Simulation summary

## Zr2N2Po (P21/m, No. 11)
r2SCAN+rVV10 results
volume: 19 Å³/atom

## Y6Ni16Ge7 (Fm-3m, No. 225)
r2SCAN meta-GGA results
volume: 14 Å³/atom

## AcRhSi3 (Cmcm, No. 63)
r2SCAN meta-GGA results
volume: 19 Å³/atom

## Ca3Ir2 (R-3, No. 148)
r2SCAN meta-GGA results
volume: 25 Å³/atom

## layered LiNbO2
r2SCAN meta-GGA results
volume: 10 Å³/atom
experiment: volume = 9.66 Å³/atom (diffraction)

## LaTh2Ni (Pnma, No. 62)
r2SCAN+rVV10 results
volume: 27 Å³/atom

## W2SiS6 (P2, No. 3)
r2SCAN+rVV10 results
volume: 23 Å³/atom

## Zr2AgH3 (P4/nmm)
r2SCAN meta-GGA results
volume: 12 Å³/atom

## Ca5Ge2Te2 (Cmce, No. 64)
r2SCAN meta-GGA results
volume: 28 Å³/atom

## Ni2Rh3Si3 (Pbam, No. 55)
r2SCAN meta-GGA results
volume: 12 Å³/atom

## Ti3TaO3N (Amm2)
r2SCAN meta-GGA results
volume: 11 Å³/atom

## Pd3Pt3SnSi2 (P-6, No. 174)
r2SCAN meta-GGA results
volume: 15 Å³/atom

## Ba2HfTiO6 (Fm-3m, No. 225)
r2SCAN+U results
volume: 14 Å³/atom

## MgNiO3 (R-3, No. 148)
r2SCAN meta-GGA results
volume: 9 Å³/atom

## GeO2 (R-3, No. 148)
r2SCAN meta-GGA results
volume: 17 Å³/atom
experiment: GeO2 (P42/mnm): volume = 9.22 Å³/atom (diffraction)

## MgP4 (P21/c, No. 14)
r2SCAN+rVV10 results
volume: 20 Å³/atom
experiment: volume = 19.46 Å³/atom (diffraction)

## Rb3ScBr6 (P21/c, No. 14)
r2SCAN+rVV10 results
volume: 34 Å³/atom

## TlNi2GeO3(AsO4) (R-3, No. 148)
r2SCAN+U+rVV10 results
volume: 13 Å³/atom

## CsSe3S3 (P-1, No. 2)
r2SCAN+rVV10 results
volume: 31 Å³/atom

## Li2CuI3 (Cmc21, No. 36)
r2SCAN+rVV10 results
volume: 30 Å³/atom

## Hf9Mo4Ni (P63/mmc, No. 194)
r2SCAN meta-GGA results
volume: 20 Å³/atom

## FrSm63 (Fm-3m, No. 225)
r2SCAN meta-GGA results
volume: 34 Å³/atom

## Cs2AuH2 (P21/m, No. 11)
r2SCAN+rVV10 results
volume: 31 Å³/atom

## Mg8Mo16O31N (Cm)
r2SCAN+U results
volume: 12 Å³/atom

## La3ScMo8Al16 (I4/mmm)
r2SCAN meta-GGA results
volume: 18 Å³/atom

## PbLa2S4 (Fd-3m)
r2SCAN meta-GGA results
volume: 32 Å³/atom

## WO3 (P6, No. 168)
r2SCAN meta-GGA results
volume: 14 Å³/atom
experiment: WO3 (P21/c): volume = 13.24 Å³/atom (diffraction)

## Na2In2Te3 (C2/m, No. 12)
r2SCAN meta-GGA results
volume: 34 Å³/atom

## Fe2MnGe (Cmcm, No. 63)
r2SCAN meta-GGA results
volume: 13 Å³/atom

## Sr2SbAs3O12 (P63/mcm)
HSE06 hybrid DFT results
volume: 13 Å³/atom

## CaAl2Te2S2 (R-3m, No. 166)
r2SCAN meta-GGA results
volume: 29 Å³/atom

## NiAu2Pb6 (P-62m)
r2SCAN meta-GGA results
volume: 25 Å³/atom